First-principles data

When K3B6O10Br in R3m is calculated with revPBE+D3, the lattice constant a is 10.197 angstrom and the c-axis lattice parameter is 8.861 angstrom. As measured, K3B6O10Br (R3m) has a = 10.115, c = 8.859 Å (293 K, diffraction). We ran SCAN on gahnite (zinc aluminate) and found that its lattice constant a is 8.063 angstrom. In the lab, it shows a = 8.06 Å (spinel). We ran MS2 on D023 hafnium trialuminide in I4/mmm, tetragonal and found that its lattice constant a is 3.966 angstrom and its c-axis lattice parameter is 17.038 angstrom. Experiment gives it a = 3.988, c = 17.157 Å (diffraction). When samarium aluminate perovskite is calculated with hybrid DFT (HSE06), the lattice constant a is 5.299 angstrom, the length of lattice vector b is 7.460 angstrom and the c-axis lattice parameter is 5.271 angstrom. In experiments on SmAlO3 (Pnma), a = 5.29, b = 7.474, c = 5.291 Å (diffraction, on the paper's own axes). We ran optB88-vdW on monoclinic Cu6Sn5 and found that its lattice constant a is 11.146 angstrom, its length of lattice vector b is 7.376 angstrom, its c-axis lattice parameter is 9.987 angstrom and its angle β between lattice vectors a and c is 98.67 deg. When it is measured, a = 11.022, b = 7.282, c = 9.827 Å (on the paper's own axes). When ytterbium titanate in Fd-3m, cubic is calculated with hybrid DFT (HSE06), the lattice constant a is 10.002 angstrom. Measurements on it find a = 10.02 Å (cubic pyrochlore, 250 K, neutron powder diffraction). When Bi2 Pb3 S6 in Cmcm, orthorhombic is calculated with rVV10, the lattice constant a is 4.145 angstrom, the length of lattice vector b is 13.680 angstrom and the c-axis lattice parameter is 20.944 angstrom. In the lab, Bi2 Pb3 S6 (Cmcm) shows a = 4.09, b = 13.58, c = 20.51 Å (diffraction, on the paper's own axes). When tetragonal PbTiO3 in P4mm is calculated with DFT-PBEsol, the lattice constant a is 3.858 angstrom and the c-axis lattice parameter is 4.273 angstrom. Experiment gives it a = 3.902, c = 4.143 Å (tetragonal perovskite). When barite (barium sulfate) is calculated with r²SCAN+rVV10, the lattice constant a is 8.855 angstrom, the length of lattice vector b is 5.405 angstrom and the c-axis lattice parameter is 7.125 angstrom. Experimentally, it has a = 8.881, b = 5.454, c = 7.157 Å (293 K, diffraction, on the paper's own axes). We ran DFT (r2SCAN) on Tl2S in R3 and found that its lattice constant a is 12.348 angstrom and its c-axis lattice parameter is 18.781 angstrom. As measured, Tl2S (R3) has a = 12.12, c = 18.175 Å (carlinite). When half-Heusler ZrNiSn in F-43m is calculated with RPBE, the lattice constant a is 6.196 angstrom. Experiment gives ZrNiSn (F-43m) a = 6.113 Å (MgAgAs type, X-ray powder diffraction). We ran r²SCAN+D3 on CuSO4·5H2O in P-1 and found that its lattice constant a is 5.947 angstrom, its length of lattice vector b is 6.004 angstrom, its c-axis lattice parameter is 10.523 angstrom, its lattice angle α is 77.33 deg, its angle β between lattice vectors a and c is 82.45 deg and its interaxial angle gamma is 72.73 deg. In the lab, it shows a = 5.968, b = 6.096, c = 10.637 Å (single crystal, 100 K, single-crystal X-ray diffraction, on the paper's own axes). When Cs2 Ge3 Mg1 Se8 in P212121, orthorhombic is calculated with r²SCAN+D3, the lattice constant a is 7.685 angstrom, the length of lattice vector b is 12.691 angstrom and the c-axis lattice parameter is 17.803 angstrom. Experiment gives it a = 7.663, b = 12.724, c = 17.772 Å (293 K, diffraction, on the paper's own axes). We ran rev-vdW-DF2 on FeB-type HfSi in Pnma and found that its lattice constant a is 6.876 angstrom, its length of lattice vector b is 3.776 angstrom and its c-axis lattice parameter is 5.231 angstrom. Experimentally, it has a = 6.889, b = 3.772, c = 5.223 Å (diffraction, on the paper's own axes). When Li2BeF4 in R-3 is calculated with vdW-DF-cx, the lattice constant a is 13.479 angstrom and the c-axis lattice parameter is 9.030 angstrom. In experiments on it, a = 13.19, c = 8.87 Å (H1_3 type). We ran vdW-DF3-opt2 on defect chalcopyrite HgIn2Te4 and found that its lattice constant a is 6.283 angstrom and its c-axis lattice parameter is 12.500 angstrom. In experiments on it, a = 6.186, c = 12.37 Å (defect chalcopyrite (uncertain), 298 K). We ran vdW-DF2 on AlB2-type magnesium diboride and found that its lattice constant a is 3.085 angstrom and its c-axis lattice parameter is 3.547 angstrom. In the lab, it shows a = 3.08, c = 3.52 Å. When BeAl2O4 in Pnma is calculated with DFT-PBE, the lattice constant a is 9.502 angstrom, the length of lattice vector b is 5.530 angstrom and the c-axis lattice parameter is 4.466 angstrom. As measured, it has a = 9.404, b = 5.476, c = 4.427 Å (diffraction, on the paper's own axes). We ran HSE06+D3 on UAs2 in P4/nmm and found that its lattice constant a is 3.920 angstrom and its c-axis lattice parameter is 8.125 angstrom. When it is measured, a = 3.95, c = 8.12 Å (Fe2As type, x-ray diffraction). We ran rev-vdW-DF2 on Ca4Al6WO16 in I-43m and found that its lattice constant a is 9.397 angstrom. As measured, it has a = 9.29 Å (diffraction). We ran vdW-DF-cx on cerium monosilicide in Pnma, orthorhombic and found that its lattice constant a is 8.145 angstrom, its length of lattice vector b is 3.851 angstrom and its c-axis lattice parameter is 5.779 angstrom. Measurements on CeSi (Pnma) find a = 8.301, b = 3.966, c = 5.965 Å (295 K, neutron powder diffraction, on the paper's own axes). When Ti2AlN in P63/mmc is calculated with PBE0, the lattice constant a is 2.960 angstrom and the c-axis lattice parameter is 13.553 angstrom. When it is measured, a = 2.989, c = 13.614 Å (211 MAX phase). When Ba5Nb4O15 in P-3m1 is calculated with PBE0, the lattice constant a is 5.792 angstrom and the c-axis lattice parameter is 11.812 angstrom. Measurements on it find a = 5.795, c = 11.788 Å (298 K, diffraction). When FeB-type MnB in Pnma is calculated with DFT (r2SCAN), the lattice constant a is 5.487 angstrom, the length of lattice vector b is 2.958 angstrom and the c-axis lattice parameter is 4.109 angstrom. Experiment gives MnB (Pnma) a = 5.539, b = 2.962, c = 4.127 Å (single crystal, 295 K, single-crystal X-ray diffraction, on the paper's own axes).